Formula	Space group	Case	Functional	Remark	Result	lab value
PdZr2	I4/mcm	-	HSE12s	without LO-TO splitting	top zone-centre optical mode 230 1/cm	-
Cs2KRbAgAuP2	P1	-	rMGGAC	doubtful	electron effective mass 0.36 m0	-
W2TiSiC4	P3m1	-	PET-MAD-S 1.6 (machine-learned potential)	without LO-TO splitting	top zone-centre optical mode 767 1/cm	-
Zn6S2SeTe3	P3m1	-	PET-OMat-S (machine-learned potential)	-	formation enthalpy -0.57 eV/atom	-
ErPtBi	F-43m	-2% biaxial strain in the (001) plane	HSE06	-	net magnetization 1.00 μB per atom	-
BeGaAlSe4	I-4	-	HSE06	-	electron effective mass 0.21 m0	-
Ga2SiSe	I-42d	+0.5% (100) biaxial strain	r2SCAN+D3(BJ)	-	⟨ε_∞⟩ 11.08; mean long-wavelength refractive index 3.329	-
MgCdZnTe3	P1	-	r2SCAN	-	electron effective mass 0.14 m0	-
Ba3SiSe3SO	Cm	-	PBEsol	-	B_0 36 GPa	-
15R-silicon carbide	-	+0.8% (11-20) biaxial strain	Tersoff (force field)	-	lowest zone-centre optic mode frequency (negative when imaginary) 193.1 1/cm	-
CoNi2	I4/mmm	-	PBEsol	-	C12 85.25 GPa; C13 181.6 GPa; C33 339.1 GPa; C44 163.4 GPa; largest atomic spin magnetic moment 1.730 Bohr magnetons; Poisson's ratio (Voigt–Reuss–Hill average) 0.280	-
hexagonal LiO	P63/mmc	-1.5% uniaxial strain along [11-20], other dimensions held	PBEsol	-	calculated lowest direct bandgap 2.090 eV	unstrained LiO (P63/mmc): optical gap 3.0 eV (powder, 295 K, UV/Vis diffuse reflectance)